1. GaS6Ti2Tl [Pmm2], -1.5% uniaxial strain along [100], other dimensions held: DFT (PBEsol) average nearest-neighbor distance ⟨d_NN⟩ 2.329 Å, shortest Ti–neighbor distance in the first coordination shell 2.129 Å, maximum first-shell bond length around titanium 2.578 Å
2. Ni3Sn2In2 [C2/m]: LAK electronic DOS in a window of about ±0.2 eV centered on the Fermi energy 0.419 states/eV per atom
3. AlO3Sc [R32], -1% uniaxial strain along [0001]: rigid-ion Morse (force field) cell volume per atom 10.1 Å³/atom [observed: unstrained AlO3Sc (Pnma): volume 9.30 Å³/atom (diffraction)]
4. ordered W0.5Mo0.5 [Cmmm], -1.5% biaxial strain in the (010) plane: LAK electronic DOS in a window of about ±0.2 eV centered on the Fermi energy 0.430 states/eV per atom, mean Fermi velocity ⟨v_F⟩ 8.062 10⁵ m/s, avg. in-plane stress (+ = tension) -7.616 GPa
5. Na3As-type Rb3Sb, +2.4% biaxial strain in the (0001) plane: CHGNet 0.3.0 (machine-learned potential) cell volume per atom 51.7 Å³/atom
6. silver subfluoride (Ag2F) [P-3m1]: PBE+D3+SOC calculated VBM–CBM gap 0.00 eV [observed: band gap 0 eV (a metal, no gap)]
7. AuInP2 [P-4m2]: DFT (PBE) elastic Debye temperature θ_D 216.1 K
8. SiGe3O8 [Immm], at 4.5 GPa: DFT (PBEsol) directionally averaged hole effective mass (harmonic mean) 1.235 m_e
9. Cu2GaInO4 [P-3m1], +2.4% biaxial strain in the (10-10) plane, other dimensions held: DFT (PBE) (remark: without LO-TO splitting) top zone-centre optical mode 625 1/cm
10. Pb2Cd3ZnSe6 [P4/mmm], at 2 GPa: DFT (r2SCAN) calculated VBM–CBM gap 0.00 eV
11. AlCo2CuO4 [C2/m], at 3 GPa: DFT (PBE) cell volume per atom 10.2 Å³/atom
12. N2ScY [P2/m]: PET-OMAD-S (machine-learned potential) cell volume per atom 12.7 Å³/atom
13. BiInS3, 2D form: DFT (PBEsol) average nearest-neighbor distance ⟨d_NN⟩ 2.656 Å, geometric thickness (center to center of the outermost atoms) 6.267 Å, unit-cell parameter a 3.889 Å, avg. 1NN shell distance (S site) 2.747 Å
14. ordered Sn0.5Ge0.25Si0.25 [Pmm2], -2% biaxial strain in the (001) plane: DFT-LDA (remark: doubtful) electronic DOS in a window of about ±0.2 eV centered on the Fermi energy 0.078 states/eV per atom
15. EuO [Fm-3m], +1% uniaxial strain along [111]: DFT-LDA total magnetic moment per atom 3.45 μB/atom [observed: unstrained EuO (Fm-3m): saturation moment per atom 3.4 μB (ground state)]
16. hexagonal La2O3 [P-3m1]: r²SCANh+D4 calculated direct gap E_g,dir 5.193 eV [observed: La2O3 (C-form, Ia-3): optical gap 5.6 eV (film, onset of strong absorption, UV absorption edge)]
17. BC3FeSc3 [Cm]: DFT (PBE) cell volume per atom 11.6 Å³/atom
18. CoF6GaK [Imma]: PBE+U unit-cell parameter a 7.219 Å, cell parameter along the b axis 7.412 Å, unit cell dimension c 10.49 Å
19. O4ScTa [Cmmm]: hybrid DFT (HSE06) calculated VBM–CBM gap 4.04 eV
20. Hf2N7Ti5 [C2/m], C2/m order with 52% unlike pairs: GFN1-xTB (tight binding) cell volume per atom 9.4 Å³/atom
21. Li3VRuO5 [P-1]: PBE+U maximum site-projected spin moment 1.860 μB
22. Sr2Cu3O4Br2 [I4/mmm], +1% uniaxial strain along [001]: SevenNet-l3i5 (machine-learned potential) cell volume per atom 19.2 Å³/atom [observed: unstrained Sr2Cu3O4Br2 (I4/mmm): volume 18.22 Å³/atom (diffraction)]
23. W2MoS6 [Cm], +1.2% biaxial strain in the (001) plane: GFN1-xTB (tight binding) directionally averaged hole effective mass (harmonic mean) 0.722 m_e, energy difference ΔE with respect to the unstrained lattice 2.041 meV/atom, avg. in-plane stress (+ = tension) 1.539 GPa
24. rhodochrosite (CMnO3) [R-3c]: DFT (PBE) maximum site-projected spin moment 4.453 μB [observed: ordered moment 5 μB (calcite, for Mn)]